Formula	Space group	System	Theory	Remark	Result	lab value
CuSnO2	P4mm, tetragonal	two-dimensional (2D) nanosheet, 1 monolayer	DFT (PBE)	doubtful	work function 4.75 eV	-
Li2RuSb2	Cmcm, orthorhombic	Sn incorporated on the Sb sublattice, 12.5% Sn substitution	DFT (PBEsol)	-	lattice constant a 6.032 Å; lattice constant b 13.92 Å; lattice constant c 4.954 Å; mean distance from the doped site to its 10 nearest neighbours 2.994 Å; change in volume per atom -0.531 %	-
bcc Mo	-	-	DFT (PBE)	-	density of states within about 0.2 eV of the Fermi level 0.616 states/eV per atom; mean Fermi velocity 8.051 10⁵ m/s	-
ScInN2	P3m1, trigonal	-	DFT (PBEsol)	-	bulk modulus 140 GPa	-
Ni2CdO4	I4_1/a, tetragonal	Li incorporated on the Cd sublattice, site fraction 1/4	DFT (PBE)	-	density of states within about 0.4 eV of the Fermi level 0.367 states/eV per atom; spin polarisation near the Fermi level 72.33 %; net spin moment of the cell 7.006 μB; largest spin moment on one atom 0.682 μB	-
ScTiCN	R3m, rhombohedral	-	PET-OMAD-S (machine-learned potential)	-	shear modulus (Hill average) 164.9 GPa; Young's modulus (Hill average) 393.7 GPa; elastic constant C11 425.7 GPa; elastic constant C12 104.5 GPa; elastic constant C13 108.2 GPa; elastic constant C33 433.4 GPa	-
GeSb2Se2Te2	-	P incorporated on the Te sublattice (site 1 of 2) in a sheet, site fraction 1/8	SevenNet-0 (machine-learned potential)	doubtful: it includes the strain energy of another functional's geometry	substitution energy 0.67 eV	-
Co2Al3	C2/m, monoclinic	-	SCAN	-	density of states within about 0.4 eV of the Fermi level 0.477 states/eV per atom	-
stishovite (SiO2)	P42/mnm	neutral C interstitial, 24-atom cell, O-rich	MACE-MPA-0 (machine-learned potential)	-	formation energy 9.81 eV	-
FeB-type ZrSi	-	-	DFT (PBEsol)	-	lattice constant a 6.945 Å; lattice constant b 3.772 Å; lattice constant c 5.279 Å; density 5.731 g/cm³; mean distance to the nearest neighbour 2.587 Å; shortest distance between two atoms 2.458 Å	a = 6.993, b = 3.784, c = 5.3 Å (powder, Debye-Scherrer XRD, on the paper's own axes), density = 5.56 g/cm³ (B27 orthorhombic)
TaVP2(100)	Imm2, orthorhombic	film thickness 9.6 Å	DFT (PBEsol)	-	density of states within about 0.2 eV of the Fermi level 0.674 states/eV per atom	-
CsSnBr3	R-3m, rhombohedral	-	DFT (PBE)	-	lattice constant a 8.335 Å; lattice constant c 10.20 Å; density 3.987 g/cm³; mean distance to the nearest neighbour 3.190 Å; mean distance from Cs to its 12 nearest neighbours 4.167 Å	-